Computed values

When B11 TiAg (space group P4/nmm) (-1.6% uniaxial strain along [110]) is calculated with PBEsol+DMFT, the largest lasting moment of a d shell in the paramagnet is 0.082 μB, the largest instantaneous moment of a d shell is 1.673 μB and the mass enhancement of the quasiparticles is 1.134.

We ran MACE-MPA-0 (machine-learned potential) on FeCoPt (space group P6<sub>3</sub>/mmc, No. 194) (4.5 GPa) and found that its volume is 12.8 Å³/atom.

When Fe<sub>2</sub>CoAlC (space group P4/mmm, No. 123) is calculated with r²SCAN (remark: doubtful), the shear modulus (Hill average) is 79.66 GPa, the Young's modulus (Hill average) is 209.5 GPa, the elastic constant C11 is 364.5 GPa, the elastic constant C12 is 84.14 GPa, the elastic constant C13 is 104.7 GPa and the elastic constant C33 is 385.8 GPa.

We ran r²SCAN on CsCl-type MgLa and found that its volume is 31.6 Å³/atom. Experimentally, it has a volume of 31.29 Å³/atom (diffraction).

We ran PBEsol on GaAl<sub>4</sub>P<sub>2</sub>As<sub>3</sub> (space group I-4m2, No. 119) and found that its static dielectric constant is 11.7.

When Si3TeO8 (space group C2) (on the lattice of TeSe3O8) is calculated with SCAN+rVV10, the mean electron effective mass is 1.63 m_e.

When Pt2Ni3B2 (space group C2/m) is calculated with MACE-MPA-0 (machine-learned potential), the lowest optical phonon at the zone centre (negative if imaginary) is 84.18 cm⁻¹.

We ran LC-ωPBE on TlHF<sub>2</sub> (space group R-3m, No. 166) and found that its volume is 20.5 Å³/atom.

We ran PBEsol on K2OsBr6 (space group Fm-3m) (+2% uniaxial strain along [111], other dimensions held) and found that its net magnetic moment is 0.22 μB/atom.

We ran MACE-MPA-0 (machine-learned potential) on Sc<sub>3</sub>O (space group P6<sub>3</sub>22, No. 182) and found that its volume is 17.8 Å³/atom.

When InCuFe2S4 (space group I-42m) (+0.75% biaxial strain in the (001) plane) is calculated with SevenNet-0 (machine-learned potential), the energy relative to the unstrained cell is 0.388 meV/atom and the mean in-plane stress, positive in tension is 0.398 GPa.

We ran PBEsol on Ti<sub>2</sub>WMoCo<sub>8</sub> (space group P3m1, No. 156) and found that its density of states within about 0.4 eV of the Fermi level is 1.428 states/eV per atom, its spin polarisation near the Fermi level is -12.18 % and its largest spin moment on one atom is 0.791 μB.

When Ni3Ag5 (space group Cmmm) (spins ferromagnetic) is calculated with r²SCAN, the density of states within about 0.4 eV of the Fermi level is 0.941 states/eV per atom and the largest spin moment on one atom is 0.469 μB.

When Y<sub>2</sub>GaAlN<sub>4</sub> (space group C2/m, No. 12) (same cell size and shape as Y<sub>2</sub>ScAlN<sub>4</sub>) is calculated with HSE06, the calculated band gap is 2.23 eV.

When Fe<sub>4</sub>PtNi (space group Cmmm, No. 65) (under biaxial strain of -1.6% in the (001) plane) is calculated with PBEsol+DMFT, the largest lasting moment of a d shell in the paramagnet is 1.883 μB, the largest instantaneous moment of a d shell is 2.436 μB and the mass enhancement of the quasiparticles is 4.055.

When chalcopyrite silver aluminium sulfide is calculated with HSE06, the calculated band gap is 3.18 eV. Experiment gives it a band gap of 3.13 eV (chalcopyrite).